Within r2SCAN+rVV10+SOC, TaCu₆Al₅ (space group No. 65) is found to have an average volume per atom of 13.3 Å³ per atom. Within DFT-PBEsol, Sr₃Lu₂O₅Te (space group No. 123) is found to have a formation energy from the elements of -2.91 eV per atom. Within hybrid DFT (HSE06), Y₂BiO₂ (space group No. 139) is found to have an electronic density of states near the Fermi level (within about 0.2 eV) of 0.100 states/eV per atom, a G_H of 34.10 GPa, a VRH-averaged elastic modulus E of 88.85 GPa, a second-order elastic constant C11 of 137.1 GPa, a second-order elastic constant C12 of 80.89 GPa and a second-order elastic constant C13 of 34.03 GPa. Within hybrid DFT (HSE06), Sr₃AsClBr₂ (space group No. 123) (+1% biaxial strain in the (001) plane) is found to have an average volume per atom of 34.8 Å³ per atom. HfV₃S₅Te₃ (space group No. 156) was studied in DFT (LDA), where its net magnetization equals 0.16 μB per atom. When MoTe2 (P63/mmc) is measured, the smallest direct gap is 1.06 eV (spectroscopic ellipsometry). Within r2SCAN+rVV10, 2H-molybdenum ditelluride (space group No. 194) is found to have a calculated lowest direct band-gap energy E_dir of 1.085 eV. MgZnO₂ (space group No. 156) (-1.5% uniaxial strain along [11-20]) was studied in DFT (r2SCAN), where its a-axis length equals 3.264 Å, its cell length c equals 5.154 Å, its mass density equals 4.292 g/cm³, its average nearest-neighbour interatomic distance equals 1.967 Å, its shortest Mg–X distance (X in the first shell) equals 1.957 Å and its largest Mg–ligand distance in the first coordination shell equals 1.978 Å. Within GW (G0W0 from r2SCAN), C₆H₈N₂ (space group No. 14) is found to have a calculated E_g of 5.37 eV. Within DFT-PBEsol, W₂CrMn (space group No. 225) (remark: doubtful) is found to have a G_H of 128.0 GPa, a VRH-averaged elastic modulus E of 337.5 GPa, a second-order elastic constant C11 of 494.1 GPa, a ν_H of 0.318, a polycrystalline longitudinal sound velocity of 5.678 km/s and a polycrystalline transverse sound velocity of 2.932 km/s. Li₂C₂N₂SeS (space group No. 1) (P1 order with 56% unlike pairs) was studied in DFT (r2SCAN), where its total energy with respect to the Pm-ordered phase equals -0.292 meV per atom. Ti₂Fe₇ (space group No. 69) was studied in DFT-PBEsol, where its formation energy from the elements equals -0.18 eV per atom. Within OFR2, Sc3RhPd2Ga3 (space group P-62m) (remark: doubtful: it includes the strain energy of another functional's geometry) is found to have a formation energy from the elements of -0.87 eV per atom.